Calculated properties

| Formula | Space group | System | measured | Theory | Calculated band gap [eV] |
|---|---|---|---|---|---|
| V2NbTaPbO11 | R3m | (0001) in-plane biaxial strain of +2%, no out-of-plane cell relaxation | - | GGA-PBEsol | 2.4 |
| Ni4GeSi3 | P4mm | - | - | HSE | 0.0 |
| C4H12Cl2CoN20 | P4nc | at 8 GPa | - | HSE | 3.8 |
| PbCuNi2 | Fm-3m | - | - | LDA | 0.0 |
| Mn2Ag2NiO6 | R3 | under 6 GPa | - | HSE | 2.9 |
| C4H10N2S4 | P21/c | - | - | HSE06+D3(BJ) | 1.4 |
| Pb4Sn3S7 | Imm2 | -4.5% uniaxial strain along [100], other dimensions held | - | HSE12 | 0.0 |
| ScNaTe2 | R-3m | - | band gap = 1.2 eV (powder, optical absorption) | r²SCAN | 1.0 |
| IrCoV2Si2 | P-4m2 | - | - | HSE | 1.2 |
| Rb2GeClBr5 | I4mm | +0.8% biaxial strain in the (001) plane | - | DSH | 3.6 |
| In4AgCuNi6 | I4/mmm | - | - | HSEsol | 0.0 |
| Co2NiAl3 | P4/mmm | - | - | rev-vdW-DF2+SOC | 0.0 |